compound & symmetry & case & measured & theory & remark & result \\
\hline
n = 3 Ruddlesden-Popper Ca$_{4}$Ti$_{3}$O$_{10}$ & - & T/K = 300 & - & r2SCAN & - & lattice thermal conductivity along the a axis within a single 100 nm grain 2.6 W/m·K; lattice contribution to the thermal conductivity along b within one grain of size 100 nm 2.6 W/m·K; lattice contribution to the thermal conductivity along c within one grain of size 100 nm 2.1 W/m·K \\
yttrium magnesium chromium sulfide (YMgCrS$_{4}$) & #74 & T/K = 300 & - & r2SCAN & - & upper cut-off frequency enclosing 50% of the integrated spectral thermal conductivity κ(ω) 47 cm⁻¹; upper cut-off frequency enclosing 90% of the integrated spectral thermal conductivity κ(ω) 143 cm⁻¹ \\
strontium bismuth tantalum oxide (SrBi$_{2}$Ta$_{2}$O$_{9}$) & #36 & - & electronic permittivity = 5.3 & r2SCAN+rVV10 and r2SCAN & - & phonon frequency ω of the mode with the highest Raman intensity 324 cm⁻¹; integrated intensity of the strongest Raman line as a percentage of the total 14; absolute Raman scattering efficiency of the strongest line 260 ×10⁻⁹ per cm per sr; total Raman scattering efficiency S 1800 ×10⁻⁹ per cm per sr; directionally averaged high-frequency permittivity 4.52 \\
IrO2 & Pa-3 & - & IrO2 (P42/mnm): volume = 10.68 Å³/atom (diffraction); IrO2 (tetragonal, P42/mnm): density = 11.72 g/cm³ & r2SCAN & - & zero-point volume expansion 0.63 % of volume; V(300 K) 9.79 A^3/atom; ρ(300 K) 12.68 g cm⁻³; static bulk modulus 321 GPa; bulk modulus of elasticity at 0 K 313 GPa; bulk modulus of elasticity at 300 K 311 GPa \\
Y2MnSe4 & Fd-3m & - & - & r2SCAN+rVV10 & - & averaged Y self-IFC 128 N/m; averaged Mn self-IFC 84 N/m; averaged Se self-IFC 99 N/m \\
Zn4MnSe5 & Cm & - & - & r2SCAN and PBEsol+U & signs depend on the cell's orientation & piezoelectric tensor component e$_{31}$ 0.00 C/m2; piezoelectric tensor component e$_{32}$ 0.00 C/m2; piezoelectric tensor component e$_{33}$ 0.01 C/m2; piezoelectric tensor component e$_{35}$ -0.02 C/m2 \\
Sm3MnAlS7 & P63 & - & - & r2SCAN & - & mean phonon frequency ⟨ω⟩ for Sm atoms 103 cm⁻¹; mean phonon frequency ⟨ω⟩ for Mn atoms 147 cm⁻¹; mean phonon frequency ⟨ω⟩ for Al atoms 339 cm⁻¹; mean phonon frequency ⟨ω⟩ for S atoms 238 cm⁻¹ \\
rubidium aluminum fluoride (RbAlF$_{4}$) & #123 & - & - & r2SCAN & - & static k value 7 \\
Cu2Sb-type MnAlGe & - & - & - & r2SCAN & - & bulk modulus B 109 GPa \\
AgAlTeS & #9 & valence-band holes & - & r2SCAN + SOC & - & absolute Seebeck coefficient S(T = 300 K) at doping level N = 1e+18 cm⁻³ 489 μV/K; absolute Seebeck coefficient S(T = 300 K) at doping level N = 1e+19 cm⁻³ 302 μV/K; absolute Seebeck coefficient S(T = 300 K) at doping level N = 1e+20 cm⁻³ 175 μV/K; absolute Seebeck coefficient S(T = 300 K) at doping level N = 1e+21 cm⁻³ 98 μV/K \\
α-Fe$_{6}$Ga$_{5}$ & - & T/K = 300 & - & r2SCAN & - & upper cut-off frequency enclosing 50% of the integrated spectral thermal conductivity κ(ω) 51 cm⁻¹; upper cut-off frequency enclosing 90% of the integrated spectral thermal conductivity κ(ω) 161 cm⁻¹ \\
intermetallic SmRu$_{2}$ & #194 & - & - & r2SCAN & - & lattice vibrational free energy at 50 K 23 meV atom⁻¹; lattice vibrational free energy at 100 K 17 meV atom⁻¹; lattice vibrational free energy at 200 K -7 meV atom⁻¹; lattice vibrational free energy at 298 K -43 meV atom⁻¹; lattice vibrational free energy at 600 K -197 meV atom⁻¹; lattice vibrational free energy at 1000 K -461 meV atom⁻¹ \\